First-principles data

Experimentally, Sb2Se3 (Pnma) has a formation enthalpy of -30.5 kcal/mol (298 K, high-temperature calorimetry). When orthorhombic Sb2Se3 (Pnma) is calculated with r2SCAN+rVV10 (remark: doubtful: it includes the strain energy of another functional's geometry), the formation energy per atom is -0.28 eV atom⁻¹. In experiments on LiI (Fm-3m), the electron affinity is 1.4 eV. We ran TPSS on the (10-10) surface plane of hexagonal LiI (4.0 Å film) and found that its CBM depth below vacuum is 1.61 eV. We ran DFT-PBE on monoclinic ordered Sn0.5Ge0.5S (Cm) and found that its minimum atomic pair distance r_min is 2.546 Å. Measurements on CdSnAs2 (I-42d) find an electron affinity of 4.9 eV. We ran HSE06+D3(BJ) on the (110) surface plane of chalcopyrite CdSnAs2 (I-42d) (8.7 Å film) and found that its CBM depth below vacuum is 4.06 eV. We ran DFT-PBE on the (010) surface of orthorhombic ZnSb (Pbca) (7.8 Å film) and found that its CBM depth below vacuum is 4.34 eV. Experiment gives GeS (Pnma) a volume of 20.54 Å³/atom (diffraction). When orthorhombic GeS is calculated with rev-vdW-DF2, the atomic volume is 20.8 Å3/atom. We ran DFT-r2SCAN on the (110) surface of cubic BAs (F-43m) (15.2 Å film) and found that its ionization potential is 5.28 eV. When tetragonal YRu2P2 (I4/mmm) is calculated with DFT-PBEsol, the density of states within about 0.2 eV of the Fermi energy is 0.367 states/eV per atom.